First-principles data

HfTi2Se6 in R-3 by rVV10 -> elastic constant C33 42.18 GPa, elastic constant C44 12.17 GPa, Poisson's ratio from the Hill-averaged bulk and shear moduli 0.246
Sb2SnTi6 in P-62m by SevenNet-l3i5 (machine-learned potential) (remark: doubtful: it relaxed to a cell whose proportions differ from the given one's by over 8%) -> ΔHf -0.4 eV atom⁻¹
Co3NiRh2Ti2 in Fmmm by r2SCAN -> calculated energy gap 0.0 eV
SrAuNiZn in R3m by MACE-MPA-0 (machine-learned potential) (remark: without LO-TO splitting) -> highest optical phonon frequency at Γ 174 cm-1
Au3B2 in R-3c by M11-L -> calculated energy gap 0.0 eV
Ba3BPO3 in P63/mmc by PBEsol+D3(BJ) -> cell volume per atom 21 A^3/atom; vs measured: volume = 22.13 Å³/atom (diffraction)
NaH3N3C3O3Cl in R3m, -2.25% biaxial strain in the (0001) plane by AM05 -> calculated lowest direct band-gap energy E_dir 4.925 eV
MgRuGa in Pmmm, +1.6% biaxial strain in the (100) plane by vdW-DF-C09 -> lowest optical-branch frequency at the BZ center (negative for an imaginary mode) 140.9 cm-1
niobium(V) oxide (Nb2O5) in P2_1/m by r2SCAN+D3(BJ)-ATM -> ΔHf -2.8 eV atom⁻¹; vs measured: Nb2O5 (phase not stated): formation enthalpy = -462.96 kcal/mol (298 K)
Ca4SbTe2Cl in I4/mmm by r2SCAN+D4 -> mh* (harmonic average over directions) 0.610 mₑ
ScAlTa2O8 in Cmmm by MACE-MPA-0 (machine-learned potential) -> cell volume per atom 11 A^3/atom
ordered Mo1.5W0.5N in Pmm2, -1% uniaxial strain along [001] by HSE06 -> calculated energy gap 0.0 eV
As2O8SrZr in C2/m by TM -> calculated energy gap 3.6 eV
GaBNAs in Amm2 by RPA@r2SCAN -> ΔHf -0.3 eV atom⁻¹
CuIn2 in Fm-3m by PET-OMAD-S (machine-learned potential) -> K0 67 GPa
ordered Sr0.5Ca0.5Sc2O4 in F-43m, +2.25% biaxial strain in the (110) plane by r2SCAN -> cell volume per atom 14 A^3/atom
Be4CdS2Se3 in Imm2 by PBEsol -> lowest optical-branch frequency at the BZ center (negative for an imaginary mode) 48.72 cm-1, average ε∞ 6.257, isotropically averaged refractive index n(λ → ∞) 2.501
Hf2IrRh in Fm-3m by r2SCAN+D3(BJ)-ATM -> ΔHf -0.9 eV atom⁻¹
AgS2Sc in P-42_1m by HSE12s -> elastic constant C33 120.0 GPa, elastic constant C44 38.68 GPa, largest normal-mode wavenumber at the simulation cell's Brillouin-zone center 317.1 cm-1, Poisson's ratio from the Hill-averaged bulk and shear moduli 0.295, vL (polycrystal) 5.112 km s⁻¹, transverse sound velocity vt of the polycrystalline aggregate 2.754 km s⁻¹
AlCdN3Si in P2_1, -1.5% biaxial strain in the (100) plane by HSE06 -> lowest optical-branch frequency at the BZ center (negative for an imaginary mode) 117.8 cm-1
RhV7 in Im-3m by PBEsol -> Poisson's ratio from the Hill-averaged bulk and shear moduli 0.400, vL (polycrystal) 6.152 km s⁻¹, transverse sound velocity vt of the polycrystalline aggregate 2.511 km s⁻¹, ΘD (elastic) 360.9 K
BaCoMnP2 in I-4m2 by PET-OMat-S (machine-learned potential) -> lowest optical-branch frequency at the BZ center (negative for an imaginary mode) 85.76 cm-1
LuO6Sr2W in C2/m, +2.25% shear strain between [100] and [010] by HSE12 -> calculated energy gap 0.0 eV
MgSe in P42/mnm by r2SCAN -> lowest optical-branch frequency at the BZ center (negative for an imaginary mode) 13.76 cm-1, average lattice thermal conductivity at 300 K 10.50 W/(m·K), lattice thermal conductivity κ⊥ (normal to c) at 300 K 9.336 W/(m·K), lattice thermal conductivity κL along c at 300 K 12.82 W/(m·K), average κL at 300 K (isotopically pure) 11.03 W/(m·K)